With hybrid DFT (HSE06), we obtain for NiMn₅O₄(BO₃)₂ (space group Pmc2₁) a largest magnitude of the magnetisation integrated over one Mn-centred atomic sphere of 4.21 μ_B and a largest magnitude of the magnetisation integrated over one Ni-centred atomic sphere of 1.71 μ_B.
With hybrid DFT (HSE06), we obtain for strontium mercury nickel fluoride (SrHgNiF₆) (space group P3̄1c) a largest magnitude of the magnetisation integrated over one Ni-centred atomic sphere of 1.76 μ_B.
With hybrid DFT (HSE06), we obtain for barium calcium vanadium fluoride (BaCaVF₇) (space group P2₁/c) a largest magnitude of the magnetisation integrated over one V-centred atomic sphere of 1.51 μ_B.
With hybrid DFT (HSE06), we obtain for barium iron oxide (BaFe₄O₇) (space group P6₃/m) a largest magnitude of the magnetisation integrated over one Fe-centred atomic sphere of 4.00 μ_B.
Calculations on sodium iron molybdenum oxide (NaFe₄Mo₅O₂₀) (space group P1̄) with hybrid DFT (HSE06) yield a largest magnitude of the magnetisation integrated over one Fe-centred atomic sphere of 4.03 μ_B.
Calculations on double perovskite CaFeTi₂O₆ with hybrid DFT (HSE06) yield a largest magnitude of the magnetisation integrated over one Fe-centred atomic sphere of 3.43 μ_B.
Calculations on C₄H₆Cl₂N₂OV (space group P1̄) with hybrid DFT (HSE06) yield a largest magnitude of the magnetisation integrated over one V-centred atomic sphere of 0.68 μ_B and a largest magnitude of the magnetisation integrated over one O-centred atomic sphere of 0.12 μ_B.
Calculations on LiMnBr4 (space group P-1) with hybrid DFT (HSE06) yield a largest magnitude of the magnetisation integrated over one Mn-centred atomic sphere of 3.97 μ_B.
With hybrid DFT (HSE06), we obtain for indium uranium bromide (InUBr₆) (space group R3̄) a largest magnitude of the magnetisation integrated over one U-centred atomic sphere of 1.20 μ_B.
With hybrid DFT (HSE06), we obtain for sodium strontium lanthanum fluoride (Na₂SrLaF₈) (space group I4̄m2) a largest magnitude of the magnetisation integrated over one F-centred atomic sphere of 0.13 μ_B.
Calculations on zinc protactinium molybdenum oxide (ZnPaMo₂O₈) (space group I4̄) with hybrid DFT (HSE06) yield a largest magnitude of the magnetisation integrated over one Mo-centred atomic sphere of 1.04 μ_B.
With hybrid DFT (HSE06), we obtain for AgSeO4 (space group Pnma) a largest magnitude of the magnetisation integrated over one Ag-centred atomic sphere of 0.55 μ_B.
With hybrid DFT (HSE06), we obtain for Na2CrCl4 (space group P21/c) a largest magnitude of the magnetisation integrated over one Cr-centred atomic sphere of 3.47 μ_B.
With hybrid DFT (HSE06), we obtain for calcium manganese iron oxide (Ca₃MnFe₂O₈) (space group P2₁) a largest magnitude of the magnetisation integrated over one Fe-centred atomic sphere of 3.93 μ_B, a largest magnitude of the magnetisation integrated over one Mn-centred atomic sphere of 2.61 μ_B and a largest magnitude of the magnetisation integrated over one O-centred atomic sphere of 0.16 μ_B.
With hybrid DFT (HSE06), we obtain for NiIBr4 (space group C2/c) a largest magnitude of the magnetisation integrated over one Ni-centred atomic sphere of 1.55 μ_B and a largest magnitude of the magnetisation integrated over one I-centred atomic sphere of 0.25 μ_B.
With hybrid DFT (HSE06), we obtain for cesium chromium tin fluoride (CsCrSnF₆) (space group Cm) a largest magnitude of the magnetisation integrated over one Cr-centred atomic sphere of 2.36 μ_B.
With hybrid DFT (HSE06), we obtain for Li₃V₂(HPO₄)₂(PO₄)₂ (space group P1) a largest magnitude of the magnetisation integrated over one V-centred atomic sphere of 1.54 μ_B.
Calculations on silver titanium telluride (AgTi₂Te₄) (space group P1̄) with hybrid DFT (HSE06) yield a largest magnitude of the magnetisation integrated over one Ti-centred atomic sphere of 0.56 μ_B.
Calculations on cesium yttrium manganese chloride (Cs₂YMn₃Cl₁₂) (space group R3̄m) with hybrid DFT (HSE06) yield a largest magnitude of the magnetisation integrated over one Mn-centred atomic sphere of 4.27 μ_B.
Calculations on strontium iron ruthenium oxide (Sr₃Fe₂RuO₉) (space group P3̄m1) with hybrid DFT (HSE06) yield a largest magnitude of the magnetisation integrated over one Fe-centred atomic sphere of 3.78 μ_B and a largest magnitude of the magnetisation integrated over one Ru-centred atomic sphere of 1.51 μ_B.
Calculations on iron oxide (Fe₁₅O₁₆) (space group P1) with hybrid DFT (HSE06) yield a largest magnitude of the magnetisation integrated over one Fe-centred atomic sphere of 3.98 μ_B and a largest magnitude of the magnetisation integrated over one O-centred atomic sphere of 0.12 μ_B.
With hybrid DFT (HSE06), we obtain for barium yttrium hafnium oxide (Ba₃YHf₂O₉) (space group P3̄m1) a largest magnitude of the magnetisation integrated over one O-centred atomic sphere of 0.14 μ_B.
With hybrid DFT (HSE06), we obtain for thallium tungsten bromide (TlWBr₆) (space group C2/c) a largest magnitude of the magnetisation integrated over one W-centred atomic sphere of 0.66 μ_B.
Calculations on barium iron oxide (BaFe₁₂O₁₉) (space group P6₃/mmc) with hybrid DFT (HSE06) yield a largest magnitude of the magnetisation integrated over one Fe-centred atomic sphere of 4.01 μ_B and a largest magnitude of the magnetisation integrated over one O-centred atomic sphere of 0.39 μ_B. In experiments on BaFe12O19 (P63/mmc), the ordered moment is 4.27 μB (single crystal, for Fe, 4 K, single-crystal neutron diffraction).
With hybrid DFT (HSE06), we obtain for La2Y3Se4 (space group Immm) a largest magnitude of the magnetisation integrated over one Y-centred atomic sphere of 0.15 μ_B and a largest magnitude of the magnetisation integrated over one La-centred atomic sphere of 0.14 μ_B.
With hybrid DFT (HSE06), we obtain for sodium gallium chromium oxide (Na₄GaCr₃O₈) (space group R3̄m) a largest magnitude of the magnetisation integrated over one Cr-centred atomic sphere of 2.49 μ_B.
With hybrid DFT (HSE06), we obtain for Na₂Cu₂Si₄O₁₁ (space group P1̄) a largest magnitude of the magnetisation integrated over one Cu-centred atomic sphere of 0.77 μ_B.
With hybrid DFT (HSE06), we obtain for rhodium titanium ruthenium selenide (RhTiRuSe₄) (space group Cm) a largest magnitude of the magnetisation integrated over one Ti-centred atomic sphere of 0.76 μ_B.
Calculations on vanadium technetium oxide (VTc₂O₉) (space group Cmc2₁) with hybrid DFT (HSE06) yield a largest magnitude of the magnetisation integrated over one V-centred atomic sphere of 0.63 μ_B and a largest magnitude of the magnetisation integrated over one O-centred atomic sphere of 0.12 μ_B.
Calculations on CuMgGe₂O₆ (space group C2/c) with hybrid DFT (HSE06) yield a largest magnitude of the magnetisation integrated over one Cu-centred atomic sphere of 0.77 μ_B.
With hybrid DFT (HSE06), we obtain for Ta₃Te₄Se₂ (space group P3m1) a largest magnitude of the magnetisation integrated over one Ta-centred atomic sphere of 0.44 μ_B.
With hybrid DFT (HSE06), we obtain for strontium protactinium oxide (SrPa₄O₁₀) (space group I4/mmm) a largest magnitude of the magnetisation integrated over one Pa-centred atomic sphere of 0.66 μ_B.